Calculated properties

H4SnN2F2 [C2/m] / RS-DDH / calculated smallest direct gap 6.490 eV
SrHfN2 [No. 129] / GW (G0W0@PBE) / calculated smallest direct gap 2.468 eV
AlN [No. 160], uniaxial strain ε = -0.8% along [0001] / vdW-DF-cx / calculated smallest direct gap 4.179 eV [experiment: AlN (F-43m): smallest direct gap = 5.93 eV (film, spectroscopic ellipsometry)]
Li2TlPO4 [No. 121] / HSE06 / calculated smallest direct gap 4.610 eV / elastic constant C11 88.29 GPa / elastic constant C12 73.67 GPa / elastic constant C13 38.31 GPa / elastic constant C33 90.88 GPa / elastic constant C44 -7.17 GPa
Zn2Ge2P2SbAs [No. 1] / HSE06 / calculated smallest direct gap 1.224 eV
CaMgSe2 [P4/mmm], -1.5% biaxial strain in the (100) plane / GLLB-SC / calculated smallest direct gap 3.420 eV
Zr3S2Se4 [No. 146] / rVV10 / calculated smallest direct gap 1.081 eV
Cs2BaCd2Se4 [No. 12], uniaxial [100] strain of +3.6%, laterally clamped / HSE06 / calculated smallest direct gap 2.355 eV
Lu2In2Se5S [No. 8] / HSE06+D3(BJ) / calculated smallest direct gap 1.410 eV / hole mass (harmonic mean over directions) 0.408 m_e
RbCsI2Se6 [No. 6] / HSE06 / calculated smallest direct gap 0.830 eV
Ga2SiTe [No. 122], uniaxial [001] strain of +2%, laterally clamped / TPSSh / calculated smallest direct gap 1.461 eV
MgOBr [No. 12] / rVV10 / calculated smallest direct gap 2.052 eV
Ag2O3 [No. 43], (100) plane strained biaxially by -3%, remaining dimensions unchanged / HSE06 / calculated smallest direct gap 2.266 eV / energy relative to the unstrained cell 16.74 meV/atom / mean in-plane stress, positive in tension -7.537 GPa
YSbO2F2 [No. 115] / DD-r²SCANH / calculated smallest direct gap 4.209 eV / median energy of the optical transitions 8.521 eV
InAl3P2As2 [Cm] / B1WC / calculated smallest direct gap 2.565 eV
Sn2Pb2S3Se [No. 8] / r2SCAN / calculated smallest direct gap 0.309 eV